Task: estimate the PBE0 result for silver indium disulfide (AgInS2) [C2/m].
Answer: atomic volume 24.2 Å³ per atom
Experimentally, AgInS2 (R-3m) has a volume of 19.76 Å³/atom (diffraction).